GGA-PBEsol gives orthorhombic CsRb4I2Cl3 in Immm a heat of formation of -1.83 eV/atom.

HISS+SOC predicts that trigonal SrAg2Se2 in P-3m1 has an electron band mass of 0.16 m₀.

PET-OMat-S (machine-learned potential) gives Ba4MgTe5 in R-3m a volume per atom of 40.6 Å³ per atom.

GFN1-xTB (tight binding) predicts that orthorhombic carborundum (SiC) in Imm2 has a computed band gap of 1.31 eV. In the lab, SiC (4H, P63mc) shows a band gap of 3.2 eV (scanning tunnelling spectroscopy).

HSE06 hybrid DFT gives trigonal CrGa2S4 in P-3m1 (biaxially strained by -1.5% in the (0001) plane) a magnetic moment of 0.57 μB per atom.

G0W0+BSE predicts that PbSnO3 in R-3c has a n_BSE(589 nm) of 2.549.

GGA-PBEsol predicts that tetragonal InAl2N3 in I-4m2 ((001) plane strained biaxially by +1%, remaining dimensions unchanged) has an energy relative to the unstrained structure of 2.611 meV/atom and an average in-plane stress (tensile positive) of 3.748 GPa.

rVV10 gives monoclinic Bi4SSeTe4 in Cm a bulk modulus B_0 of 36 GPa.

GGA-PBEsol predicts that rhombohedral Sc3In2Al2N7 in R-3m has a lowest q = 0 optical phonon frequency ν_opt (minus sign if imaginary) of 74.34 cm-1.

GGA-PBEsol gives Mg2PdAg in P4/mmm (remark: doubtful) a DOS within ~0.2 eV of E_F of 0.342 states/eV per atom and an avg. Fermi velocity v_F of 8.846 10⁵ m/s.

r2SCAN meta-GGA predicts that trigonal CsScBiH in P3m1 (remark: doubtful) has an electron band mass of 2.05 m₀.

HSE06 hybrid DFT predicts that tetragonal LuIn2Al in P4/mmm has a heat of formation of -0.37 eV/atom.

MACE-MPA-0 (machine-learned potential) gives rhombohedral Ge2Si3C2 in R3m a heat of formation of 0.34 eV/atom.

LAK predicts that monoclinic RbBr2 in C2/m (remark: doubtful: it includes the strain energy of another functional's geometry) has a heat of formation of -1.50 eV/atom.

rVV10 predicts that monoclinic V2S3Se in Pm has a DOS within ~0.2 eV of E_F of 0.486 states/eV per atom, a spin polarization near the Fermi level of -63.04 % and a maximum local spin moment of 0.810 μB.

EAM (force field) predicts that trigonal Ti2PtAl3 in P3m1 (remark: doubtful: it relaxed to a cell whose proportions differ from the given one's by over 8%) has a bulk modulus B_0 of 98 GPa.